Computed values

Compound & Symmetry & System & Method & Result & experiment \\
\hline
cubic CSn$_3$Ta & #221 & - & HISS & compression modulus 109 GPa & - \\
BaMnPF & P4/nmm & - & LDA & density of states N(E) averaged over approximately E$_F$ ± 0.2 eV 0.715 states/eV per atom; spin polarization P close to the Fermi level 5.36 %; maximum site-projected spin moment 3.295 μ_B & - \\
cubic NaRa₂O₆Br & Fm3̄m, cubic & - & HSE06 & lowest q = 0 optical phonon frequency ν$_{opt}$ (minus sign if imaginary) 91.13 cm⁻¹ & - \\
γ-gallium monoselenide & #160 & -2% uniaxial strain along [1-100] & SOGGA & computed lowest direct band-gap energy E$_{dir}$ 1.107 eV & unstrained GaSe (R3m): band gap = 2.01 eV (295 K, photoluminescence peak) \\
orthorhombic Ca$_4$MgS$_5$ & #71 & - & HSE06 & unit-cell edge length a 3.950 Å; cell length b 5.636 Å; lattice parameter c 19.79 Å; crystallographic density D$_x$ 2.600 g cm⁻³; nearest-neighbor distance averaged over all atoms 2.762 Å; mean bond length at the S site for 6-fold coordination 2.804 Å & - \\
chalcopyrite lithium indium disulfide & #122 & - & r2SCAN & unit-cell edge length a 5.704 Å; lattice parameter c 11.23 Å; crystallographic density D$_x$ 3.380 g cm⁻³; nearest-neighbor distance averaged over all atoms 2.448 Å & LiInS2 (Pna21): density = 3.44 g/cm³ (single crystal, annealed, rose-coloured) \\
monoclinic BrCd$_4$Cl$_7$ & #6 & - & rVV10 & formation enthalpy -1.26 eV per atom & - \\
monoclinic Ca$_2$InO$_6$Sb & #12 & -0.8% biaxial strain in the (100) plane & r2SCAN+D3(BJ)-ATM & average electronic part of the relative permittivity 3.850; long-wavelength refractive index n$_∞$ averaged over polarisation directions 1.962 & - \\
tetragonal In$_2$LiNaSe$_4$ & #82 & - & PET-OMat-S (machine-learned potential) & volume per atom 29.5 Å³/atom & - \\
cubic Fe$_2$InSc & #225 & - & WC & total magnetic moment per atom 0.79 μ_B/atom & - \\
orthorhombic InLa$_2$ & #63 & - & HSEsol & computed band gap E$_g$ 0.00 eV & - \\
PdAg5 & Cmmm & +1.6% biaxial strain in the (100) plane & r2SCAN+D3(BJ)-ATM & density of states N(E) averaged over approximately E$_F$ ± 0.2 eV 0.252 states/eV per atom; total energy per atom referenced to zero strain 2.577 meV atom⁻¹; average in-plane stress (σ$_{xx}$ + σ$_{yy}$)/2 (tensile > 0) 1.499 GPa & - \\
trigonal Al$_2$Ga$_2$N$_3$P & #156 & - & PET-MAD-S 1.6 (machine-learned potential) & compression modulus 152 GPa & - \\
monoclinic Au$_2$Ga$_2$SSe$_3$ & #5 & - & AM05 & hole effective mass (harmonic mean over directions) 0.234 mₑ & - \\
orthorhombic NbO$_4$W & #44 & - & r2SCAN & density of states N(E) averaged over approximately E$_F$ ± 0.2 eV 0.311 states/eV per atom & - \\
VIrSn & F-43m & - & HSE06 & formation enthalpy -0.48 eV per atom & - \\
hexagonal Ag$_2$BaNi$_3$ & #191 & on the lattice of BaPt3Ag2 & vdW-DF2 & density of states N(E) averaged over approximately E$_F$ ± 0.2 eV 1.385 states/eV per atom; spin polarization P close to the Fermi level -67.32 %; maximum site-projected spin moment 0.321 μ_B & - \\
orthorhombic ZnGeAs$_2$ (zinc germanium diarsenide) & #33 & - & r2SCAN & formation enthalpy -0.22 eV per atom & ZnGeAs2 (I-42d): formation enthalpy = -73.2 kJ/mol \\
orthorhombic Ni$_2$TaTi$_3$ & #42 & - & HSE06 & volume per atom 14.7 Å³/atom & - \\
hexagonal Ta$_4$Ti$_3$ & #191 & - & SevenNet-l3i5 (machine-learned potential) & lowest q = 0 optical phonon frequency ν$_{opt}$ (minus sign if imaginary) 61.15 cm⁻¹ & - \\
YPd2Al & P63/mmc & - & PBEsol+DMFT & largest screened d-shell local moment in the paramagnetic phase 0.011 μ_B; largest instantaneous d-electron local moment 0.719 μ_B; quasiparticle mass enhancement factor m*/m$_b$ 1.006 & - \\
sodium silver scandium chloride NaAg₂ScCl₆ & No. 148 & +1% uniaxial strain along [1-100] & PBEsol & low-frequency dielectric constant 10.1 & - \\
rhombohedral C$_2$ScTa & #166 & on the lattice of YTaC2 & r2SCAN & ρλ product along [001] 32.17 10⁻¹⁶ Ω m² & - \\
Ti3CuZn2 & P4mm & - & PET-OMat-S (machine-learned potential) & compression modulus 103 GPa & - \\
rhombohedral LiSTeY & #166 & - & r2SCAN & lowest q = 0 optical phonon frequency ν$_{opt}$ (minus sign if imaginary) 60.15 cm⁻¹ & - \\
orthorhombic Sc$_2$SnTe$_4$ & #65 & - & r2SCAN+SOC & volume per atom 30.0 Å³/atom & - \\
tetragonal CoEuFeP$_2$ & #119 & - & r2SCAN & density of states N(E) averaged over approximately E$_F$ ± 0.2 eV 0.524 states/eV per atom; spin polarization P close to the Fermi level 23.97 %; maximum site-projected spin moment 6.833 μ_B & - \\
hexagonal AuO$_2$Rh & #194 & - & r2SCAN & CBM effective mass 0.55 mₑ & - \\
cubic CuHfInPd & #216 & +4.5% biaxial strain in the (110) plane, other dimensions held & HSE06 & computed band gap E$_g$ 0.00 eV & - \\
LiCd2GaTe4 & I-42m & at 3 GPa & AM05 & volume per atom 29.8 Å³/atom & - \\
trigonal Be$_2$Hg$_2$SSe$_3$ & #156 & - & PBEsol & compression modulus 62 GPa & - \\
cubic AlMgNiRu & #216 & - & LDA & density of states N(E) averaged over approximately E$_F$ ± 0.2 eV 0.387 states/eV per atom; mean Fermi velocity ⟨v$_F$⟩ 5.925 10⁵ m/s & - \\